First-principles data

According to DFT (r2SCAN), tetragonal CuVSe2 (space group #122) has a formation energy per atom of -0.59 eV/atom.

At the DFT (r2SCAN) level, monoclinic MnAsO4 (manganese(III) arsenate) (space group #15) shows a formation energy per atom of -1.64 eV/atom.

According to DFT-PBE, hexagonal LaPtSb (space group #194) has a formation energy per atom of -1.17 eV/atom.

According to DFT (r2SCAN), rhombohedral ScAl3CO4 (space group #160) has a theoretical VBM–CBM gap of 0.00 eV.

At the DFT-PBE level, triclinic Na4TaO4Cl (space group #2) shows a magnetization M of 0.00 Bohr magnetons per atom.

According to HSEsol, orthorhombic Cs2PtSb2 (space group #63) has a theoretical VBM–CBM gap of 1.35 eV.

At the DD-r²SCANH with spin-orbit coupling level, AgPbSF (space group P4bm) shows a theoretical VBM–CBM gap of 2.46 eV.

According to rev-vdW-DF2, triclinic Al(OH)2F (space group #2) has a mass per unit volume of 2.56 g/cm^3 and a decomposition energy ΔEd (compound minus competing phases) of 9 meV/atom. Measurements on Al(OH)2F (zharchikhite, P21/c) find a density of 2.82 g/cm³ (single crystal, X-ray density).

According to r²SCAN+D4, monoclinic NbTeI3 (space group #13) has a magnetization M of 0.00 Bohr magnetons per atom.

At the DFT (r2SCAN) level, monoclinic Na11Mn8(PO4)P8 (space group #5) shows a largest local moment of 3.74 μB and a magnetisation μ0M of 0.00 T.

According to r²SCAN+rVV10, trigonal Sn2Mo3O8 (space group #156) has a volume per atom of 14.9 Å^3/atom.

At the r²SCAN+rVV10 level, triclinic RbNb3O2N4 (space group #2) shows a modulus of rigidity of 32 GPa and a modulus of elasticity of 83 GPa.

According to DFT (r2SCAN), triclinic Rb5TlO4 (space group #2) has a weight fraction released as O2 in the first step of 2.3 %.

At the r²SCAN+U+rVV10 level, cubic FeCl (iron monochloride) (space group #216) shows a theoretical Eg (direct) of 0.43 eV.

At the DFT (r2SCAN) level, monoclinic Sr2WO5 (space group #11) shows a volume per atom of 16.6 Å^3/atom.

According to DFT (r2SCAN), trigonal CaSiF6 (calcium hexafluorosilicate) (space group #149) has a volume per atom of 12.6 Å^3/atom.

At the DFT (r2SCAN) level, cubic Li2MgPb (space group #216) shows a volume per atom of 20.2 Å^3/atom. Measurements on Li2MgPb (Fm-3m) find a volume of 19.49 Å³/atom (diffraction).

According to r²SCAN+D3, rhombohedral Cd4GaSbTe4 (space group #160) has a mass per unit volume of 5.74 g/cm^3 and a decomposition energy ΔEd (compound minus competing phases) of 28 meV/atom.

According to hybrid DFT (HSE06), CsAuS3 (space group P21/m) has a theoretical VBM–CBM gap of 2.29 eV.

According to r²SCAN+rVV10, Si(TeO3)2 (space group P21) has a volume per atom of 12.7 Å^3/atom.

At the r²SCAN+U level, trigonal KFe2SbO5 (space group #143) shows a mass per unit volume of 4.23 g/cm^3 and a decomposition energy ΔEd (compound minus competing phases) of 55 meV/atom.

According to DFT-PBE, cubic KAu2Tl (space group #225) has a magnetization M of 0.00 Bohr magnetons per atom.

According to r²SCAN+rVV10, rhombohedral TiI2F2 (space group #146) has a magnetization M of 0.00 Bohr magnetons per atom.

According to r²SCAN+U, Fe2As2O7 (space group C2) has a magnetization M of 0.00 Bohr magnetons per atom.